Calculated properties

| Crystal | Space group | Case | measured | Method | Remark | Result |
|---|---|---|---|---|---|---|
| Mg2Cd2S3Te | P3m1 | - | - | vdW-DF-cx | - | calculated width of the largest electronic gap close to EF 0.205 eV; calculated E_LUMO − E_HOMO 0.205 eV |
| Y2ZnMnO6 (yttrium zinc manganese oxide) | C2/m | iron-on-manganese substitution (FeMn), 1 in every 4 substituted | - | DD-PBE0 | - | calculated width of the largest electronic gap close to EF 1.846 eV; calculated E_LUMO − E_HOMO 1.846 eV; total spin moment per cell 13 μ_B; maximum local spin moment 3.302 μ_B |
| RbSbS2 | P-1 | P substituting for S (site 3 of 4), 1 in 16 | - | HSE06 | - | calculated width of the largest electronic gap close to EF 1.439 eV; calculated E_LUMO − E_HOMO 1.227 eV; total spin moment per cell 1 μ_B; maximum local spin moment 0.465 μ_B |
| 6H-zinc sulfide | - | gold-on-zinc substitution (AuZn) (site 1 of 3), 1 in every 24 substituted | undoped ZnS (6H, P63mc): band gap 3.84 eV | r2SCAN | doubtful: the moment doesn't fit the electron count, so bands are partly filled on this k-mesh | calculated width of the largest electronic gap close to EF 1.981 eV; calculated E_LUMO − E_HOMO 0.000 eV |
| Zn4SSeTe2 | Pmm2 | neutral antisite tellurium on the zinc sublattice (TeZn) (next to 2 Se and 2 Te), 32 atoms per supercell | - | HISS | - | calculated width of the largest electronic gap close to EF 0.908 eV; calculated E_LUMO − E_HOMO 0.908 eV; total spin moment per cell 2 μ_B; maximum local spin moment 0.668 μ_B |
| orthorhombic AgCNS | Pnnm | Te substituting for S, 1 in 8 | AgCNS (C2/c): band gap 3.4 eV (powder, nanostructure, diffuse reflectance) | HSE06 | - | calculated width of the largest electronic gap close to EF 3.196 eV; calculated E_LUMO − E_HOMO 3.196 eV |
| ZnBe3S2Se2 | Cmm2 | neutral antisite selenium on the beryllium sublattice (SeBe) (site 2 of 2), 32 atoms per supercell | - | HSE06 | - | calculated width of the largest electronic gap close to EF 2.024 eV; calculated E_LUMO − E_HOMO 2.024 eV |
| Li4CaSb2 (lithium calcium antimonide) | R-3m | manganese-on-lithium substitution (MnLi) (11-fold site), 1 in every 28 substituted | - | SCAN0 | doubtful: the k-mesh, or the interpolation on it, may be too coarse | calculated width of the largest electronic gap close to EF 0.890 eV; total spin moment per cell 4 μ_B |